Benchmark for AgPd(IO3)3 (P-1)

Volume
- expt.: 15.61 Å³/atom (173 K, diffraction)
- calculated, rev-vdW-DF2: 15.39 Å³/atom
- calculated, r2SCAN+rVV10: 15.03 Å³/atom
- calculated, PBE0: 16.7 Å³/atom
- calculated, PBE+D3: 15.57 Å³/atom
- calculated, vdW-DF2: 17.33 Å³/atom
- calculated, r²SCAN: 15.76 Å³/atom
- calculated, LDA: 14.29 Å³/atom
- calculated, LAK: 16.43 Å³/atom
- calculated, SCAN: 15.49 Å³/atom
- calculated, r2SCANh: 15.71 Å³/atom
- calculated, revPBE+D3: 15.64 Å³/atom
- calculated, r2SCAN0: 15.7 Å³/atom
- calculated, vdW-DF3-opt2: 15.17 Å³/atom
- calculated, vdW-DF-cx: 15.06 Å³/atom